Computed values

At the revPBE+D3(BJ) level, Sr2SeSO6 (space group P-1) (2 + 2 superlattice) shows a hole eff. mass (directional harmonic avg.) of 2.684 mₑ. At the LDA level, TiS (space group Cmcm) shows an atomic volume of 14 Å^3/atom. In the lab, TiS (R-3m) shows a volume of 14.86 Å³/atom (diffraction).